First-principles data

crystal	space group	case	measured	functional	remark	bulk modulus [GPa]
barium hexafluoroplumbate	R-3m	-	-	WC	-	55
rocksalt chromium mononitride	Fm-3m	-	bulk modulus = 257 GPa (powder, 300 K, synchrotron X-ray diffraction in a large-volume press)	DFT (PBEsol)	not the ground state	201
NbSnS4	P-6m2	-	-	DFT-LDA	-	59
gray arsenic	R-3m	-	bulk modulus = 63.1 GPa (298 K)	PBE+D3(BJ)	-	57
ordered W0.25Mo0.75	P4/mmm	-	-	EAM (force field)	-	295
ordered Sn0.2Si0.3Ge0.5	R3m	-	-	PET-OMAD-S (machine-learned potential)	-	62
AgBeN	P21/c	-	-	PET-MAD-S 1.6 (machine-learned potential)	-	104
Cu4SnAs10	R3m	-	-	MACE-MPA-0 (machine-learned potential)	-	46
zincblende gallium antimonide	F-43m	-	bulk modulus = 57.92 GPa	PET-MAD-S 1.6 (machine-learned potential)	-	49
RuRhNiAl	F-43m	-	-	DFT (PBEsol)	-	224
ordered Ge0.25Sn0.75	P2/m	-	-	DFT-LDA	-	49
CuAl3	P4/mmm	-	-	EAM (force field)	-	150
1T-TiSSe	P3m1	-	-	rev-vdW-DF2	-	38
WZ gallium(III) arsenide	-	-	GaAs (cubic, F-43m): bulk modulus = 75 GPa	GFN1-xTB (tight binding)	-	53
TiSiC2	P-4m2	-	-	MACE-MPA-0 (machine-learned potential)	-	159
AuCu3-type ScIn3	-	-	-	AM05	-	64
SnSi2	P-3m1	on the lattice of GeSi2	-	GFN1-xTB (tight binding)	-	105
LiNbO3-type manganese metastannate	-	-	MnSnO3 (perovskite, Pnma): bulk modulus = 196 GPa (powder, isothermal, high-pressure phase, extrapolated to zero pressure, K' assumed 4, diamond anvil cell XRD)	rigid-ion Morse (force field)	-	166
CsCl-type MgPd	-	-	-	DFT (PBEsol)	-	106
TlBi2	P6/mmm	-	-	DFT (PBE)	-	40
cubic strontium zirconium oxide	-	-	SrZrO3 (Pnma): bulk modulus = 157 GPa (powder, quoted from McKnight et al. and Knight and Bull)	DFT-LDA	-	179
ZrW5N6	P-31m	-	-	PET-OMat-S (machine-learned potential)	-	348
InCu7O4	C2/m	-	-	DFT (PBE)	-	80
B2 AlRu	Pm-3m	-	bulk modulus = 208 GPa (polycrystal, experimental column of Table 8)	PET-MAD-S 1.6 (machine-learned potential)	-	200